First-principles data

In experiments on K2O2 (Cmce), the volume is 19.10 Å³/atom (diffraction). Calculations on K2O2 (space group Cmce) (no spin) with DFT (r2SCAN) yield a volume per atom of 18.8 Å³/atom.
Calculations on AgBi2FeS5 (space group P2/m, monoclinic) with DFT (r2SCAN) yield a volume per atom of 24.7 Å³/atom.
Measurements on K2MnCl6 (Fm-3m) find a volume of 24.92 Å³/atom (diffraction). With r2SCAN+U+rVV10, we obtain for K2MnCl6 (space group Fm-3m) a volume per atom of 24.4 Å³/atom.
As measured, CsAlSiO4 (Pna21) has a volume of 16.22 Å³/atom (diffraction). Calculations on CsAlSiO4 (space group P63, hexagonal) with r2SCAN+rVV10 yield a volume per atom of 16.0 Å³/atom.
With DFT (r2SCAN), we obtain for KCuS (space group P4/nmm, tetragonal) a volume per atom of 20.3 Å³/atom.
With PBE+U, we obtain for LiMn2F6 (space group Pc, monoclinic) a volume per atom of 12.3 Å³/atom.
Calculations on LiMgAlO3 (space group C2/m) with DFT (r2SCAN) yield a volume per atom of 8.3 Å³/atom.
Calculations on AgInSi2As4 (space group I-4) with r2SCAN+rVV10 yield a volume per atom of 23.3 Å³/atom.
With DFT (r2SCAN), we obtain for Y2Rh3Ga (space group R-3m, rhombohedral) a volume per atom of 17.7 Å³/atom.
Calculations on ordered Ba0.2Sr0.8O (space group R-3m, rhombohedral) with HSEsol yield a volume per atom of 17.3 Å³/atom.
Calculations on MgMnMoO4 (space group Imm2) with DFT (r2SCAN) yield a volume per atom of 11.2 Å³/atom.
Calculations on GdAuGe (space group P-6m2, hexagonal) with DFT (r2SCAN) yield a volume per atom of 21.4 Å³/atom.
With DFT-PBE, we obtain for Cs2LaInF6 (space group Fm-3m) a volume per atom of 25.0 Å³/atom.
When KNaSO4 (P3m1) is measured, the volume is 13.96 Å³/atom (diffraction). Calculations on KNaSO4 (space group P-3m1, trigonal) with hybrid DFT (HSE06) yield a volume per atom of 14.2 Å³/atom.
Calculations on sodium ferrate (space group Cmcm, orthorhombic) with r2SCAN+U yield a volume per atom of 13.4 Å³/atom.
Calculations on Mn3Cd3As2Te3 (space group Imm2, orthorhombic) with r2SCAN+rVV10 yield a volume per atom of 28.0 Å³/atom.
Calculations on BeAl2VO6 (space group Pna21, orthorhombic) with r2SCAN+U yield a volume per atom of 8.7 Å³/atom.
With DFT-PBE, we obtain for RbPbLuF6 (space group Pc) a volume per atom of 19.7 Å³/atom.
When PbS (Fm-3m) is measured, the volume is 25.86 Å³/atom (120 K, diffraction). Calculations on lead sulfide (space group Pnma, orthorhombic) with r2SCAN+rVV10 yield a volume per atom of 26.1 Å³/atom.
With r2SCAN+rVV10, we obtain for CaIn2Sb2 (space group P63/mmc, hexagonal) a volume per atom of 31.7 Å³/atom.
With r2SCAN+U, we obtain for Hg2MnF6 (space group P42/mnm, tetragonal) a volume per atom of 15.4 Å³/atom.
With DFT (r2SCAN), we obtain for Os3Al2 (space group I4/mmm) a volume per atom of 13.6 Å³/atom.
When MgAlBO4 (Pnma) is measured, the volume is 8.66 Å³/atom (diffraction). With PBE0, we obtain for MgAlBO4 (space group Pnma) a volume per atom of 8.6 Å³/atom.
Calculations on MnFeRu6 (space group Cmcm, orthorhombic) with DFT-PBEsol yield a volume per atom of 12.8 Å³/atom.